Computed values

Calculations on Hg1 N2 V12 Zn3 in I4mm with SevenNet-0 (machine-learned potential) yield a volume per atom of 13.0 Å^3/atom.
With GGA-PBEsol, we obtain for Hf3FeRh2 in P4/mmm a volume per atom of 16.3 Å^3/atom.
Calculations on Nb1 Pt1 S2 Se2 in Cm with r2SCAN+D3(BJ) yield a volume per atom of 20.6 Å^3/atom.
Calculations on Br6 Ge1 Sn2 in P-31m with rev-vdW-DF2 yield a volume per atom of 32.6 Å^3/atom.
Calculations on Pt2PdSn6 in P-3m1 with PET-OMat-S (machine-learned potential) yield a volume per atom of 23.4 Å^3/atom.
Calculations on In2 Nb3 Rh4 V1 in Amm2 with r2SCAN meta-GGA yield a volume per atom of 16.4 Å^3/atom.
With r2SCAN meta-GGA, we obtain for Lu1 O2 P2 Y1 Zn2 in P2/m a volume per atom of 16.1 Å^3/atom.
Calculations on Eu1 Fe1 O3 in Pnma with PET-OMat-S (machine-learned potential) (remark: not the ground state) yield a volume per atom of 12.0 Å^3/atom. When it is measured, the volume is 11.57 Å³/atom (diffraction).
Calculations on Ca3Zn2Ga in P-3m1 with GGA-PBEsol yield a volume per atom of 23.6 Å^3/atom.
With SevenNet-0+D3(BJ) (machine-learned potential), we obtain for K2 Se4 Sr1 Zn2 in C2/m a volume per atom of 27.4 Å^3/atom.
With GGA-PBEsol, we obtain for Bi1 O3 Y1 in R-3 a volume per atom of 15.1 Å^3/atom.
With r2SCAN+rVV10, we obtain for Mg2AgAlS4 in I-42m a volume per atom of 21.7 Å^3/atom.
Calculations on Co1 Nb4 Ta4 in I4/mmm with PET-OMat-S (machine-learned potential) yield a volume per atom of 17.5 Å^3/atom.
Calculations on Ag4 Rh3 in I4/mmm with r2SCAN meta-GGA yield a volume per atom of 15.7 Å^3/atom.
Calculations on Ca3 Ge2 Sr1 in Pmc21 with r2SCAN+rVV10 yield a volume per atom of 28.8 Å^3/atom.
Calculations on Al1 Ga1 Mg1 S1 Se2 Te1 in P1 with SCAN+rVV10 yield a volume per atom of 25.9 Å^3/atom.